[PET-OMat-S (machine-learned potential)] AgRu3 in I4/mmm: polycrystalline shear modulus in the Voigt-Reuss-Hill approximation = 99.89 GPa, VRH Young's modulus = 263.2 GPa, elastic modulus C11 = 330.9 GPa, elastic modulus C12 = 209.2 GPa, elastic modulus C13 = 185.0 GPa, elastic modulus C33 = 340.9 GPa
[rev-vdW-DF2] BN in No. 42: calculated smallest direct gap = 4.482 eV [lab value: BN (hexagonal (h-BN), P63/mmc): smallest direct gap = 6.45 eV (film, doped, 300 K, photocurrent excitation spectroscopy)]